Co3ZnH in P3m1 | PBEsol | formation energy 0.0 eV per atom
Ho2 Ni1 Pt7 in Pmm2 | r2SCAN | formation energy -0.9 eV per atom
Be1 F2 in I$\bar{4}$m2 | r2SCAN | net magnetic moment 0.0 μB per atom
ordered IrPSe$_{0.5}$S$_{0.5}$ in P2$_{1}$ | r2SCAN | density 9.73 g/cm³ | energy above competing phases 25 meV/atom | cohesive energy 5.21 eV/atom
Os13Be5Ga2 in P-6m2, no spin | r2SCAN | computed band gap 0.0 eV
W2Mo2ReC5 in P-6m2 | PBE | formation energy -0.1 eV per atom
As1 Ca3 N1 in Pnma | r2SCAN+rVV10 | volume 21 Å³ per atom [experiment: volume = 21.54 Å³/atom (diffraction)]
Li3Cr5MoF18 in P321 | r2SCAN+U | density 3.80 g/cm³
Cs2 O4 Rb2 Ru1 in C2/m | r2SCAN | formation energy -1.4 eV per atom
Al1 Cd1 Ga1 S4 in P3m1 | HSEsol | computed band gap 1.8 eV
Cl4 Ga1 Hg1 in P$\bar{1}$ | PBE+D3 | volume 27 Å³ per atom
RbCN in R3m | r2SCAN | net magnetic moment 0.0 μB per atom
Pd2 Pt1 S6 in P$\bar{1}$ | HSE06+D3 | computed band gap 1.5 eV
F6 Hg2 Re1 in C2/m | r2SCAN | density 7.73 g/cm³ | cohesive energy 3.40 eV/atom
Li2 N3 in Pm$\bar{3}$ | r2SCAN | density 1.54 g/cm³ | energy above competing phases 210 meV/atom | cohesive energy 3.62 eV/atom | states at Fermi level 0.60 per eV per atom
B3 C1 Ce1 in P4/mbm | PBE | density 6.25 g/cm³ | energy above competing phases 119 meV/atom | cohesive energy 6.60 eV/atom | states at Fermi level 0.70 per eV per atom
Mo1 O4 P1 in Cmcm | r2SCAN+U | net magnetic moment 0.0 μB per atom
LaSBr in P21/c | r2SCAN | electronic permittivity by r2SCAN 4.92
KPtSb in P63/mmc | r2SCAN+rVV10 | formation energy -0.4 eV per atom
Ba2 Bi1 I1 O3 in P2$_{1}$ | r2SCAN+rVV10 | formation energy -2.3 eV per atom
B2 Cr1 Si2 in Pnnm | PBE | net magnetic moment 0.0 μB per atom
O3 Rb2 Te1 in P$\bar{3}$m1 | HSE06 | formation energy -1.5 eV per atom
γ-P3N5 in Imm2 | PBE | shear modulus 111 GPa | Young's modulus 258 GPa
MgP4 in P21/c | diffusion Monte Carlo on cohesion (with LDA's fixed nodes, against r2SCAN) | correction by diffusion Monte Carlo to the cohesive energy -0.06 eV per atom